{"formula": "MgCdPt2In2", "sg": "#115", "xc": "DFT-PBEsol", "V/N [A^3/atom]": 21}
{"formula": "Rb2Ca2AsSb", "sg": "#99", "xc": "PBEsol+D3(BJ)", "V/N [A^3/atom]": 35}
{"formula": "RuAl", "sg": "P2/m", "experiment": "RuAl (Pm-3m): volume = 13.39 Å³/atom (diffraction)", "xc": "DFT-HSE06", "V/N [A^3/atom]": 13}
{"formula": "Co2C", "sg": "#58", "case": "-1.5% biaxial strain in the (001) plane", "experiment": "unstrained Co2C (Pnnm): volume = 9.38 Å³/atom (diffraction)", "xc": "DFT-PBEsol", "V/N [A^3/atom]": 9}
{"formula": "BaY3Pd", "sg": "Pm-3m", "xc": "mBEEF", "V/N [A^3/atom]": 36}
{"formula": "Ga3AsN2", "sg": "#119", "xc": "DFT-r2SCAN", "V/N [A^3/atom]": 15}
{"formula": "In5GaS8", "sg": "#82", "case": "-1% uniaxial strain along [110]", "xc": "DFT-HSE06", "V/N [A^3/atom]": 23}
{"formula": "Ba4N2HBr", "sg": "#166", "xc": "DFT-PBEsol", "V/N [A^3/atom]": 26}
{"formula": "Lu2Mn3NiGe4", "sg": "#21", "xc": "SevenNet-0 (machine-learned potential)", "V/N [A^3/atom]": 16}
{"formula": "HfZr2TiN4", "sg": "#25", "xc": "PET-OMat-S (machine-learned potential)", "V/N [A^3/atom]": 11}
{"formula": "SrSnSeO6", "sg": "#149", "xc": "PBEsol+D3(BJ)", "V/N [A^3/atom]": 14}
{"formula": "Cu2CdGeTe4", "sg": "#121", "xc": "r2SCAN+D3(BJ)-ATM+SOC", "V/N [A^3/atom]": 28}
{"formula": "AcHgO6I", "sg": "#149", "case": "+1% biaxial strain in the (10-10) plane", "xc": "r2SCAN+rVV10", "V/N [A^3/atom]": 16}
{"formula": "In4BAs4Sb", "sg": "#160", "xc": "DFT-HSE06", "V/N [A^3/atom]": 26}
{"formula": "K2AuF", "sg": "R-3m", "xc": "DFT-HSE06", "V/N [A^3/atom]": 27}
{"formula": "Bi2Ti4O11", "sg": "C2/m", "case": "-2% biaxial strain in the (001) plane", "experiment": "unstrained Bi2Ti4O11 (C2/m): volume = 12.24 Å³/atom (diffraction)", "xc": "PET-OMat-S (machine-learned potential)", "V/N [A^3/atom]": 12}
{"formula": "BaSn2", "sg": "#227", "experiment": "BaSn2 (P-3m1): volume = 34.65 Å³/atom (293 K, diffraction)", "xc": "DFT-r2SCAN", "V/N [A^3/atom]": 32}
{"formula": "Cu2In", "sg": "Cmcm", "xc": "DFT-HSE06", "V/N [A^3/atom]": 15}
{"formula": "TiIr7", "sg": "#225", "case": "+2% biaxial strain in the (001) plane", "xc": "HISS+SOC", "V/N [A^3/atom]": 14}
{"formula": "InO", "sg": "#139", "case": "at 8 GPa", "xc": "PET-OMat-S (machine-learned potential)", "V/N [A^3/atom]": 17}
{"formula": "Be2Sn2PAs3", "sg": "#5", "xc": "DFT-r2SCAN", "V/N [A^3/atom]": 22}
{"formula": "In3Ga2AsSb4", "sg": "#160", "xc": "PBEsol0+SOC", "V/N [A^3/atom]": 30}
{"formula": "BaSrC4", "sg": "P-1", "xc": "DFT (LDA)", "V/N [A^3/atom]": 20}
{"formula": "Hf2ZrNbN4", "sg": "#187", "xc": "AM05", "V/N [A^3/atom]": 11}